DFT results

Q: What does PBE give for WMoN2 in P63/mmc?
A: The density of states N(E) averaged over approximately E_F ± 0.2 eV is 0.361 states/eV per atom.

Task: estimate the PBEsol result for MnCoNi in #107 (remark: not the ground state).
Answer: volume per atom 11 Å3/atom

Task: estimate the PBE result for MnGaSe₂Br in #10 (remark: not the ground state).
Answer: density of states N(E) averaged over approximately E_F ± 0.2 eV 0.207 states/eV per atom, spin polarisation of the electronic states near the Fermi level 20.70 % and largest atomic spin magnetic moment 4.228 μB

Q: What does PBE give for CsRbCl₂ in #123 (+1% biaxial strain in the (001) plane)?
A: The m_e* is 0.37 m_e.

Q: What does LDA give for GeSSe in #156 (+1% uniaxial strain along [11-20])?
A: The density of states N(E) averaged over approximately E_F ± 0.2 eV is 0.211 states/eV per atom, the energy difference ΔE with respect to the unstrained lattice is 0.626 meV atom⁻¹ and the uniaxial tensile stress (negative in compression) is 0.995 GPa.

Task: estimate the HSE03 result for aluminum nitride (AlN) (+1.5% biaxial strain in the (0001) plane).
Answer: computed smallest valence-to-conduction band gap at the same k-point 4.969 eV
In experiments on unstrained AlN (2H, P63mc), the band gap is 6.2 eV (300 K).

Q: What does optB86b-vdW give for RuIrSi₄ in #166 (remark: doubtful: it relaxed to a cell whose proportions differ from the given one's by over 8%)?
A: The computed energy band gap is 0.0 eV.

Q: What does HSE06@PBE give for Cs₂Pb₂Cl₃Br₃ in #115?
A: The computed smallest valence-to-conduction band gap at the same k-point is 2.221 eV.
When CsPbBr1.5Cl1.5 (alloy, Pnma) is measured, the band gap is 2.6 eV (diffuse reflectance).

Task: estimate the PBE result for CdNi3O4 in Pm-3m (+0.5% uniaxial strain along [111]) (remark: doubtful).
Answer: magnetic moment 0.7 Bohr magnetons per atom

Q: What does HSE06 give for In6Se7 in P21/m (+1.6% uniaxial strain along [010])?
A: The computed energy band gap is 0.5 eV.
In experiments on unstrained In6Se7 (monoclinic, In6Te7 type, P21/m), the band gap is 0.34 eV (indirect).

Task: estimate the PBE result for B2 cesium bromide.
Answer: mass per unit volume 4.184 g/cm^3, average nearest-neighbour interatomic distance 3.800 angstrom, lattice parameter a 4.387 angstrom and mean Br-site bond distance (CN = 8) 3.800 angstrom
In the lab, it shows a density of 4.44 g/cm³ (Tl-activated scintillator) and a = 4.29 Å (CsCl type (B2), 298 K).

Q: What does PBEsol give for HgZnTe₂ in #160 (+2.4% biaxial strain in the (0001) plane, other dimensions held) (remark: without LO-TO splitting)?
A: The ω_max(Γ) is 165 cm-1.

Task: estimate the PET-OMAD-S (machine-learned potential) result for Heusler TiAlRu₂.
Answer: volume per atom 14 Å3/atom

Q: What does optB88-vdW give for NaCl-type hafnium carbide?
A: The ν (Hill average) is 0.196, the longitudinal sound velocity v_l (polycrystalline) is 6.245 km/s, the aggregate shear-wave velocity V_S is 3.842 km/s and the Θ_D (elastic) is 543.1 K.
As measured, HfC (Fm-3m) has a Poisson's ratio of 0.166 (ceramic) and a Debye temperature of 553 K (from elastic constants, per gram-atom basis, average or preferred value).

Q: What does PBEsol give for β-silicon nitride?
A: The enthalpy of formation is -1.4 eV atom⁻¹.
Measurements on it find a formation enthalpy of -828 kJ/mol (powder, 298.15 K, fluorine combustion calorimetry).

Task: estimate the PET-MAD-S 1.6 (machine-learned potential) result for rock-salt zirconium carbide (+1.5% uniaxial strain along [001]).
Answer: energy difference ΔE with respect to the unstrained lattice 3.814 meV atom⁻¹ and uniaxial tensile stress (negative in compression) 5.994 GPa

Task: estimate the PBEsol result for NaLiTa2O6 in P4/mmm (remark: doubtful).
Answer: harmonic mean of the directional hole effective masses 1.836 m_e

Task: estimate the PBE result for zinc-blende indium bismuthide (-0.8% biaxial strain in the (110) plane).
Answer: mass per unit volume 6.736 g/cm^3, average nearest-neighbour interatomic distance 2.956 angstrom, minimum distance from In to its nearest neighbors 2.956 angstrom, longest In–neighbour distance in the first coordination sphere 2.963 angstrom and lattice strain Δd/d_0 of the (110) planes 0.732 %

Q: What does r2SCAN give for CoFeNi₂ in #99?
A: The volume per atom is 11 Å3/atom.

Q: What does PBEsol give for ScH2Cl in P6/mmm?
A: The volume per atom is 13 Å3/atom.

Task: estimate the r²SCAN+rVV10 result for AlTaTe₄ in #187.
Answer: density of states N(E) averaged over approximately E_F ± 0.4 eV 0.637 states/eV per atom

Task: estimate the r2SCAN result for ZnHgS2 in P4/mmm.
Answer: volume per atom 19 Å3/atom

Q: What does SCAN give for TiGeO₄ in #65?
A: The computed energy band gap is 1.7 eV.

Task: estimate the PBEsol result for MgHgZnSe₃ in #156.
Answer: volume per atom 21 Å3/atom